Computed values

At the PBE+D3(BJ) level, FeB-type lanthanum monosilicide(010) surface (7.9 Å film) (remark: doubtful: it includes the strain energy of another functional's geometry) shows a surface energy per unit area of 1.19 J m-2. At the LDA level, neutral interstitial B in Ti3MoAl8 in Imm2 (24-atom cell, from the pure elements) (remark: doubtful: it includes the strain energy of another functional's geometry) shows an E_f of 0.22 eV. At the r²SCAN+rVV10 level, tetragonal lanthanum orthovanadate in I4_1/amd shows a calculated max. energy gap near EF of 3.319 eV and a calculated occupied-unoccupied gap of 3.319 eV. In experiments on LaVO4 (monoclinic monazite, P21/c), the band gap is 3.5 eV (powder). According to PBE+D3, an atomically thin sheet of LiBiCl4 in C2/m (3 layers) has a calculated Eg of 2.82 eV. At the PBEsol level, A15 V3Si in Pm-3n (remark: doubtful) shows a density of electronic states g(E) within roughly 0.4 eV on either side of the Fermi level of 1.181 states/eV per atom. According to rSCAN, 3C-carborundum(110) surface (15.4 Å film, hydrogen-capped) has a calculated Eg of 2.07 eV. Measurements on bulk SiC (β (cubic, 3C), F-43m) find a band gap of 2.3 eV. According to MACE-MPA-0 (machine-learned potential), ScInO3 in R32 has a K0 of 160 GPa. At the PBE level, TiTaSiGe(100) surface in Pmmn (3.6 Å film) shows a surface energy per unit area of 1.68 J m-2. According to PBE0@PBE, CdZnSSe(11-20) surface in P3m1 (4.0 Å film) has a calculated smallest valence-to-conduction band gap at the same k-point of 4.254 eV. In experiments on Cd0.5Zn0.5S0.5Se0.5 (wurtzite, P63mc), the band gap is 2.43 eV (film, 300 K, optical transmission). At the PBE level, a neutral vacant Br site in Hg2PBr in R3m (28-atom cell) shows a density of electronic states g(E) within roughly 0.4 eV on either side of the Fermi level of 0.172 states/eV per atom. At the r2SCAN level, a neutral vacant O site (site 3 of 8) in MgZn7O8 in Pm (32-atom cell, from the pure elements) shows an E_f of 4.23 eV. According to optB86b-vdW, InGa3Te4 in I422 (remark: doubtful: it includes the strain energy of another functional's geometry) has a mixing energy relative to InTe and GaTe in the I4/mcm structure of -16.08 meV per atom. According to PBEsol, a Fe-for-Ru substitution in marcasite-type ruthenium diantimonide in Pnnm (under -2.4% of biaxial strain in the (001) plane, 12.5% Fe) has a M_tot per cell of 0.074 μ_B and a largest atomic spin magnetic moment of 0.121 μ_B. At the r2SCAN level, a Zn-for-Al substitution (site 2 of 2) in Sc4Al3N7 in R-3m (16.7% Zn) shows an a-axis lattice constant of 3.082 Å, a unit cell dimension c of 52.23 Å, a ⟨dNN⟩ (dopant site, 6-fold coordination) of 2.202 Å and a relative change in volume per atom of 1.435 %. At the PBEsol level, the (010) surface of Cu2InAlO4 in C2/m (6.1 Å film) shows a surface energy per unit area of 0.91 J m-2. At the PET-MAD-S 1.6 (machine-learned potential) level, GeSi3C3Sn in P3m1 shows an E_form of 0.27 eV atom⁻¹.